{"formula": "MgZr2Mo", "sg": "P4/mmm, tetragonal", "case": "+2.25% uniaxial strain along [001]", "xc": "DFT-PBEsol", "volume [Å^3/atom]": 20.2}
{"formula": "In3GaAl3Sb7", "sg": "R3m, rhombohedral", "xc": "DFT-PBEsol", "volume [Å^3/atom]": 31.4}
{"formula": "Hf3RuRh2", "sg": "P4/mmm, tetragonal", "case": "at 12 GPa", "xc": "DFT (r2SCAN)", "volume [Å^3/atom]": 16.1}
{"formula": "ordered Hf0.5Zr0.25Ti0.25Se2", "sg": "P2, monoclinic", "case": "+1.6% biaxial strain in the (100) plane", "xc": "r2SCAN+D3(BJ)", "volume [Å^3/atom]": 25.0}
{"formula": "MgLaIrGe2", "sg": "F222, orthorhombic", "case": "F222 order", "xc": "DFT (r2SCAN)", "volume [Å^3/atom]": 19.9}
{"formula": "TlF", "sg": "Fm-3m, cubic", "xc": "PET-MAD-S 1.6 (machine-learned potential)", "volume [Å^3/atom]": 21.5, "measured": "TlF (Pma2): volume = 21.63 Å³/atom (diffraction)"}
{"formula": "Ta2W3Mo2", "sg": "R-3m, rhombohedral", "case": "-1% biaxial strain in the (0001) plane", "xc": "hybrid DFT (HSE06)", "volume [Å^3/atom]": 16.0}
{"formula": "ordered CdS0.5Se0.5", "sg": "P4/mmm, tetragonal", "xc": "rSCAN", "volume [Å^3/atom]": 21.7}